First-principles data

Formula	Space group	Case	Theory	Remark	Result	experimental value
Cd4SnSe2Te3	R-3m	-	DFT (PBEsol)	-	energy of formation -0.3 eV/atom	-
Pt2CoNiAl6	Pm	-	WC	-	density of states within about 0.2 eV of the Fermi level 0.313 states/eV per atom	-
ScMgNO	Pbcm, no. 57	-	hybrid DFT (HSE06)	-	calculated smallest direct gap 2.765 eV	-
B6PAs3Sb2	P3m1, no. 156	-	WC	doubtful: it includes the strain energy of another functional's geometry	energy of formation 0.1 eV/atom	-
CuLiPb2S2F2	P-4m2, no. 115	-1.2% biaxial strain in the (001) plane	hybrid DFT (HSE06)	-	strain normal to the (001) plane 1.421 %	-
Ga2Mn	I4/mmm, no. 139	-	PBEsol+SOC	-	net moment 0.3 μB/atom	-
InPt2	P63/mmc, no. 194	+1% biaxial strain in the (0001) plane	DFT (LDA)	-	density of states within about 0.2 eV of the Fermi level 0.347 states/eV per atom	-
Sr2Ba2NaB3N6	Fmmm, no. 69	on the lattice of NaSr2Pb2B3N6	hybrid DFT (HSE06)	-	calculated band gap 3.2 eV	-
TiMo2S8	P-3m1	-	DFT (LDA)	doubtful: the gap is so narrow that the bands may be inverted	hole mass (harmonic mean over directions) 0.631 m_e	-
MgVN2	R-3m	spins alternating (10-11) planes	DFT (PBEsol)	-	density 4.761 g/cm³; mean distance to the nearest neighbour 2.054 Å	-
YSi3	I4/mmm	-	hybrid DFT (HSE06)	-	calculated band gap 0.0 eV	-
WCo2Ge2	I4/mmm, no. 139	-	RPA@PBEsol	doubtful: it includes the strain energy of another functional's geometry	energy of formation 0.3 eV/atom	-
Fe17La2	R-3m, no. 166	-	hybrid DFT (HSE06)	-	net moment 2.4 μB/atom	-
metallic silver	Pm-3n, no. 223	-	PET-MAD-S 1.6 (machine-learned potential)	-	volume 18 Å³/atom	Ag (Fm-3m): volume 17.05 Å³/atom (293 K, diffraction)
TiFe4Ir	F-43m	-	MACE-MPA-0 (machine-learned potential)	-	volume 13 Å³/atom	-
AuCr2Se4	Fd-3m, no. 227	spins parallel	hybrid DFT (HSE06)	-	net moment 0.8 μB/atom	-